PbSnSe$_{2}$, neutral antisite Se on the Pb sublattice (Se$_\text{Pb}$) in a sheet, periodic cell with 36 atoms / rVV10 / calculated largest gap near E$_{F}$: 0.415 eV / calculated energy of the lowest unoccupied state relative to the highest occupied state: 0.415 eV
Y$_{3}$CuSiSe$_{7}$ (P6$_{3}$), neutral native Se interstitial (Se$_\text{i}$), periodic cell with 24 atoms / r2SCANh / calculated largest gap near E$_{F}$: 2.165 eV / calculated energy of the lowest unoccupied state relative to the highest occupied state: 2.165 eV
ZnTiNb$_{2}$O$_{8}$ (P2), neutral Nb vacancy (V$_\text{Nb}$) (4-fold site), periodic cell with 24 atoms / HSE06 hybrid DFT (remark: doubtful) / calculated largest gap near E$_{F}$: 1.529 eV
AlBr$_{4}$ (P$\bar{1}$) / HSE06+D3(BJ) / calculated largest gap near E$_{F}$: 3.502 eV / calculated energy of the lowest unoccupied state relative to the highest occupied state: 3.502 eV
CsMgAgS$_{2}$ (Cmme), neutral antisite Mg on the Ag sublattice (Mg$_\text{Ag}$), periodic cell with 30 atoms / HISS / calculated largest gap near E$_{F}$: 2.964 eV / calculated energy of the lowest unoccupied state relative to the highest occupied state: 0.268 eV / total spin magnetic moment of the cell: 1 μ_B / highest spin moment of any atom: 0.140 μ_B
CsClF$_{6}$ (R$\bar{3}$), neutral H interstitial defect (H$_\text{i}$), periodic cell with 24 atoms / DFT (PBEsol) (remark: doubtful) / calculated largest gap near E$_{F}$: 1.189 eV
Ga8P5As3 (P1), neutral P-on-As antisite (site 2 of 3), 32-atom cell / r2SCAN50 / calculated largest gap near E$_{F}$: 4.062 eV / calculated energy of the lowest unoccupied state relative to the highest occupied state: 4.062 eV
In$_{2}$Ga$_{5}$P$_{6}$As (P1), substitutional Pb on the In site (Pb$_\text{In}$) (next to 2 As and 2 P), substituted fraction x = 1/4 / DFT (PBEsol) / calculated largest gap near E$_{F}$: 0.460 eV / calculated energy of the lowest unoccupied state relative to the highest occupied state: 0.000 eV
spinel CdIn2Se4 (Fd-3m) / r2SCAN+D4 / calculated largest gap near E$_{F}$: 0.801 eV / calculated energy of the lowest unoccupied state relative to the highest occupied state: 0.801 eV [expt.: CdIn2Se4 (α, P-42m): band gap 1.55 eV (indirect, photoconductivity)]
MgAuF$_{5}$ (P$\bar{1}$), neutral F vacancy (V$_\text{F}$) (site 1 of 3), periodic cell with 28 atoms / DSH (remark: doubtful) / calculated largest gap near E$_{F}$: 5.020 eV
BaCu$_{2}$GeS$_{4}$ (P3$_{1}$21) / HSE12 / calculated largest gap near E$_{F}$: 2.852 eV / calculated energy of the lowest unoccupied state relative to the highest occupied state: 2.852 eV [expt.: band gap 2.47 eV (powder)]
NaTaN$_{2}$ (I$\bar{4}$2d), substitutional O on the N site (O$_\text{N}$), substituted fraction x = 1/16 / r2SCAN meta-GGA (remark: doubtful: the moment doesn't fit the electron count, so bands are partly filled on this k-mesh) / calculated largest gap near E$_{F}$: 2.817 eV / calculated energy of the lowest unoccupied state relative to the highest occupied state: 0.000 eV
Cu$_{2}$InAlSe$_{4}$ (I$\bar{4}$2m), substitutional Cd on the In site (Cd$_\text{In}$), substituted fraction x = 1/4 / HSE06 hybrid DFT / calculated largest gap near E$_{F}$: 1.228 eV / calculated energy of the lowest unoccupied state relative to the highest occupied state: 0.000 eV
SrYBS$_{4}$ (P2$_{1}$/m), neutral antisite S on the B sublattice (S$_\text{B}$), periodic cell with 28 atoms / HSE06 hybrid DFT (remark: doubtful) / calculated largest gap near E$_{F}$: 1.195 eV
In$_{6}$AlSb$_{7}$ (P1), neutral In vacancy (V$_\text{In}$) (site 4 of 6), periodic cell with 28 atoms / HSE06 hybrid DFT / calculated largest gap near E$_{F}$: 0.377 eV / calculated energy of the lowest unoccupied state relative to the highest occupied state: 0.000 eV
NbBr$_{2}$I$_{2}$ (Immm), substitutional Se on the Br site (Se$_\text{Br}$), substituted fraction x = 1/12 / HISS / calculated largest gap near E$_{F}$: 1.918 eV / calculated energy of the lowest unoccupied state relative to the highest occupied state: 1.918 eV / total spin magnetic moment of the cell: 1 μ_B / highest spin moment of any atom: 0.701 μ_B